Calculations on CeIrGe in I41md with r2SCAN meta-GGA yield a maximum local magnetic moment of 0.84 μB, a saturation magnetisation μ_0M_s of 0.01 T, an absolute value of the spin polarization at EF of 18 % and an energetic preference for ferromagnetism over the lowest-lying alternative ordering of -9 meV per magnetic atom.

Calculations on Cs₂CrO₄ in C2/m with DFT (PBE) yield a V/N of 22.9 Å³ per atom. In experiments on Cs2CrO4 (Pnma), the volume is 20.71 Å³/atom (diffraction).

Calculations on InBi in P4/nmm with DFT (PBE) yield a ρ_calc of 8.60 g/cc, an E_compound − E_competing phases of -4 meV/atom, an E_coh of 2.42 eV/atom and a DOS at the Fermi level of 0.255 per eV per atom.

With r2SCAN meta-GGA, we obtain for SrGa2As2 in P2/m an enthalpy of formation of -0.79 eV/atom.

Calculations on KAg₂F₇ in C2 with DFT (PBEsol) yield a ρ_calc of 3.92 g/cc.

Calculations on Cs₂LiScI₆ in Fm-3m with HSE06 hybrid DFT yield a computed direct band gap of 3.26 eV.

Calculations on KF₃ in I4/mcm with r²SCAN+rVV10 yield a shear modulus μ of 11 GPa and a Young modulus of 29 GPa.

Calculations on Mn₂Ni₂Cu in I4mm with r2SCAN meta-GGA yield a net magnetic moment μ of 1.81 μB/atom.

Calculations on NiB₂ in P6/mmm with r2SCAN meta-GGA yield an E_coh of 5.53 eV/atom.

With r2SCAN meta-GGA, we obtain for NaBaP in P-62m a V/N of 28.5 Å³ per atom. When it is measured, the volume is 28.37 Å³/atom (diffraction).

With r²SCAN+U, we obtain for Li₄Cr₃F₁₂ in Pnnn an enthalpy of formation of -3.04 eV/atom.

With DFT (PBE), we obtain for BeH(BH₄) in I2₁2₁2₁ a ρ_calc of 0.67 g/cc and an E_coh of 3.13 eV/atom.

Calculations on As2Te2Se in Cm with HSE06 hybrid DFT yield a computed direct band gap of 1.78 eV.

With r²SCAN+rVV10, we obtain for K₂Mn₄GeSe₃ in Amm2 a V/N of 23.8 Å³ per atom.

With DFT (PBE), we obtain for B1 CdTe a net magnetic moment μ of 0.00 μB/atom.

Calculations on Cd₄GeSe₆ in Cc with HSEsol yield a V/N of 26.1 Å³ per atom. Experiment gives it a volume of 26.27 Å³/atom (293 K, diffraction).